At the r2SCAN meta-GGA level, a lithium substitutional on copper (Li_Cu) (next to 1 Au, 1 Cu and 6 Sn) in Au-Cu-Sn compound AuCuSn₂ (R3̄) (1 in 6) shows an a of 7.379 Å, a c-axis lattice parameter of 15.99 Å, an average distance from the dopant site to its 8 nearest neighbors of 2.757 Å and a relative change in volume per atom of 0.703 %.
According to DFT (PBEsol), La5PdCu2 (Fmmm) has an a of 10.27 Å, a length of lattice vector b of 10.30 Å and a c-axis lattice parameter of 15.71 Å.
According to r2SCAN meta-GGA, a chlorine substitutional on sulfur (Cl_S) (next to 1 Cu and 2 Pt) in lisiguangite (CuPtBiS₃) (1 in 24) has an a of 4.966 Å, a length of lattice vector b of 7.770 Å, a c-axis lattice parameter of 12.61 Å, an average distance from the dopant site to its 3 nearest neighbors of 2.463 Å and a relative change in volume per atom of 0.256 %.
According to r2SCAN meta-GGA, an iridium substitutional on tantalum (Ir_Ta) (site 1 of 2) in YLuTa₂O₈ (yttrium lutetium tantalum oxide) (C2) (1 in 4) has an a of 6.893 Å, a length of lattice vector b of 10.89 Å, a c-axis lattice parameter of 5.040 Å, an average distance from the dopant site to its 4 nearest neighbors of 1.933 Å and a relative change in volume per atom of -0.067 %.
According to r2SCAN meta-GGA, Sn substituting for Sb in Ca3SbBr3 (Pm-3m) (1 in 4) has an a of 6.110 Å, an average distance from the dopant site to its 6 nearest neighbors of 3.064 Å and a relative change in volume per atom of 0.429 %.
At the r2SCAN meta-GGA level, TiRu6Si5 (Cmmm) shows an a of 4.146 Å, a length of lattice vector b of 12.47 Å, a c-axis lattice parameter of 5.865 Å, a ρ_calc of 8.704 g/cc, an average nearest-neighbor distance of 2.517 Å and a smallest interatomic separation of 2.501 Å.
At the r2SCAN meta-GGA level, the Ni-In-Sn compound Ni₉In₂Sn (P4/mmm) shows an a of 3.696 Å and a c-axis lattice parameter of 11.09 Å.
In the lab, HfSi (Pnma) shows a = 6.889, b = 3.772, c = 5.223 Å (diffraction, on the paper's own axes). According to r2SCAN meta-GGA, FeB-type HfSi has an a of 6.864 Å, a length of lattice vector b of 3.769 Å and a c-axis lattice parameter of 5.221 Å.
According to r2SCAN meta-GGA, a phosphorus substitutional on nitrogen (P_N) in La₂ZnN₂ (lanthanum zinc nitride) (I4/mmm) (1 in 10) has an a of 3.826 Å, a c-axis lattice parameter of 12.90 Å, a mean distance between the dopant and the closest atom of 2.184 Å and a relative change in volume per atom of 4.395 %.
According to r2SCAN meta-GGA, a zinc substitutional on niobium (Zn_Nb) in L12 NbIr₃ (1 in 8) has an a of 3.892 Å, an average distance from the dopant site to its 12 nearest neighbors of 2.759 Å and a relative change in volume per atom of -0.592 %.
At the r2SCAN meta-GGA level, a hafnium substitutional on scandium (Hf_Sc) (site 1 of 2) in CaSc₄Se₅ (calcium scandium selenide) (C2/m) (1 in 12) shows an a of 13.04 Å, a length of lattice vector b of 3.910 Å, a c-axis lattice parameter of 9.585 Å, an average distance from the dopant site to its 6 nearest neighbors of 2.756 Å and a relative change in volume per atom of -0.270 %.
At the DFT (PBEsol) level, Mg4Au3As (R-3m) shows an a of 4.631 Å, a c-axis lattice parameter of 22.95 Å, a ρ_calc of 8.918 g/cc, an average nearest-neighbor distance of 2.800 Å and a smallest interatomic separation of 2.763 Å.
At the DFT (PBEsol) level, S substituting for B in UCo4B (P6/mmm) (16.7% S) (remark: doubtful) shows an a of 4.816 Å, a c-axis lattice parameter of 6.921 Å, an average distance from the dopant site to its 6 nearest neighbors of 2.108 Å and a relative change in volume per atom of 1.720 %.
According to r2SCAN meta-GGA, a silicon substitutional on germanium (Si_Ge) (site 3 of 4) in Zr₂CuGe₄ (zirconium copper germanide) (Cmcm) (12.5% Si) has an a of 3.778 Å, a length of lattice vector b of 33.64 Å, a c-axis lattice parameter of 3.760 Å, an average distance from the dopant site to its 8 nearest neighbors of 2.765 Å and a relative change in volume per atom of -0.903 %.
At the r2SCAN meta-GGA level, Ga₄N₂PSb (Amm2) shows an a of 3.515 Å, a length of lattice vector b of 7.447 Å, a c-axis lattice parameter of 10.52 Å, a ρ_calc of 5.543 g/cc, an average nearest-neighbor distance of 2.142 Å and a mean separation ⟨d⟩ between gallium and its 2 closest neighbors of 2.069 Å.
At the r2SCAN meta-GGA level, SrMgCu₂Si₂ (strontium magnesium copper silicide) (P3̄m1) shows an a of 4.163 Å and a c-axis lattice parameter of 7.292 Å.
At the r2SCAN meta-GGA level, an aluminum substitutional on gallium (Al_Ga) in Au-Ga compound AuGa (Pnma) (1 in 16) shows an a of 6.109 Å, a length of lattice vector b of 3.652 Å, a c-axis lattice parameter of 6.349 Å, an average distance from the dopant site to its 8 nearest neighbors of 2.723 Å and a relative change in volume per atom of -0.188 %.
At the r2SCAN meta-GGA level, MgRh2Zn3Si2 (P3m1) shows an a of 4.061 Å and a c-axis lattice parameter of 8.342 Å.
According to r2SCAN meta-GGA, Ta₂Nb₃VC₃ (tantalum niobium vanadium carbide) (P3m1) has an a of 3.093 Å and a c-axis lattice parameter of 14.66 Å.
According to r2SCAN meta-GGA, Ta substituting for Zr (site 3 of 3) in HfZr5P6 (C2/m) (1 in 15) has an a of 6.443 Å, a length of lattice vector b of 11.16 Å, a c-axis lattice parameter of 6.473 Å, an average distance from the dopant site to its 6 nearest neighbors of 2.584 Å and a relative change in volume per atom of -0.810 %.
According to r2SCAN meta-GGA, a zinc substitutional on gallium (Zn_Ga) (next to 1 As and 3 P) in In₄Ga₂P₃As₃ (Pm) (1 in 4) has an a of 7.139 Å, a length of lattice vector b of 4.120 Å, a c-axis lattice parameter of 10.21 Å, an average distance from the dopant site to its 4 nearest neighbors of 2.432 Å and a relative change in volume per atom of -0.600 %.
According to DFT (PBEsol), a lithium substitutional on manganese (Li_Mn) (3-fold site) in Mn₂₃C₆ (manganese carbide) (Fm3̄m) (1 in 23) (remark: doubtful) has an a of 10.23 Å, an average distance from the dopant site to its 3 nearest neighbors of 2.082 Å and a relative change in volume per atom of -0.409 %.
At the DFT (PBEsol) level, the Sr-Hg-Sn compound SrHgSn (P6₃mc) shows an a of 4.918 Å, a c-axis lattice parameter of 8.003 Å, a ρ_calc of 8.063 g/cc, an average nearest-neighbor distance of 3.034 Å and a smallest interatomic separation of 2.924 Å.
At the r2SCAN meta-GGA level, Pt substituting for Al in B2 PdAl (Pm-3m) (3.7% Pt) shows an a of 3.054 Å, an average distance from the dopant site to its 8 nearest neighbors of 2.835 Å and a relative change in volume per atom of 0.271 %.